Ir1 Pt1 Ti4 (space group P4/mmm) / r²SCAN+D3(BJ)-ATM+SOC / volume: 15.4 Å³ per atom
L21 ScCu$_{2}$In, (001) biaxial strain, ε = +1% / CHGNet 0.3.0 (machine-learned potential) / volume: 16.4 Å³ per atom [expt.: unstrained ScCu2In (Fm-3m): volume = 16.09 Å³/atom (diffraction)]